Computed values

Crystal  Space group  System  Functional  Remark  Result  lab value
Bi1 Sn2 Sr2  Cmmm  -  r2SCAN  -  volume 34 Å³ per atom  -
Hf10 In6 N1  P$\bar{3}$1m  -  PET-OMat-S (machine-learned potential)  -  elastic constant C44 39.38 GPa; Poisson's ratio (Hill average) 0.334; longitudinal speed of sound in a polycrystal 3.601 km/s; transverse speed of sound in a polycrystal 1.799 km/s; elastic Debye temperature 218.3 K  -
orthorhombic yttrium orthoaluminate  -  +1% biaxial strain in the (001) plane, other dimensions held  PBEsol  -  hole mass (harmonic mean over directions) 1.101 m_e; energy relative to the unstrained cell 2.574 meV/atom; mean in-plane stress, positive in tension 4.417 GPa  -
Al3 Ga5 S1 Se7  P3m1  -  rev-vdW-DF2  -  hole mass (harmonic mean over directions) 0.343 m_e  -
As1 Co1 Cu1  P4/nmm  -  r2SCAN  -  density of states within about 0.2 eV of the Fermi level 0.593 states/eV per atom; spin polarisation near the Fermi level 40.12 %; largest spin moment on one atom 0.611 μB  -
antimony telluride  R$\bar{3}$c  -  PBEsol  -  volume 35 Å³ per atom  Sb2Te3 (R-3m): volume 31.97 Å³/atom (302 K, diffraction)
iron monoboride  Cmcm  +1% uniaxial strain along [010]  PBEsol  -  mean transverse strain -0.289 %  -
Hg1 Mn1 Te2  P3m1  -  r2SCAN  not the ground state  net magnetic moment 1.2 μB per atom  -
ScTa2Ga4  I4/mmm  -0.75% biaxial strain in the (001) plane  HSE06  -  density of states within about 0.2 eV of the Fermi level 0.281 states/eV per atom; energy relative to the unstrained cell 1.931 meV/atom; mean in-plane stress, positive in tension -2.357 GPa  -
Co1 Ni6 Pt1 Si8  Pm  -3% biaxial strain in the (001) plane  PET-OMat-S (machine-learned potential)  -  volume 12 Å³ per atom  -
Ir3 Ru3 W2  P$\bar{3}$m1  -  HSE06  -  volume 14 Å³ per atom  -
BaSrCrSnO6  F-43m  -  LDA+U  -  net magnetic moment 0.2 μB per atom  -